Calculated properties

DFT-PBEsol gives Pb2Ru (P4_2/mnm) a bulk modulus K of 89 GPa.

Measurements on Ti2Pd (I4/mmm) find a volume of 16.00 Å³/atom (diffraction). MACE-MPA-0 (machine-learned potential) gives Ti2Pd (Fmmm) an atomic volume of 16 Å3/atom.

DFT (r2SCAN) gives Ni substituting for Al in Zr2FeAl3 (P63/mmc) (1 in 18) (remark: not the ground state) a DOS within ~0.4 eV of EF of 0.703 states/eV per atom, a spin polarisation near the Fermi level of 3.20 %, a net spin magnetisation per cell of 6.371 μB and a highest spin moment of any atom of 2.228 μB.

MACE-MPA-0 (machine-learned potential) gives ordered InAs0.4Sb0.6 (R-3m) a wavenumber of the lowest-lying optical phonon at the Brillouin zone centre (negative if imaginary) of 33.95 cm⁻¹.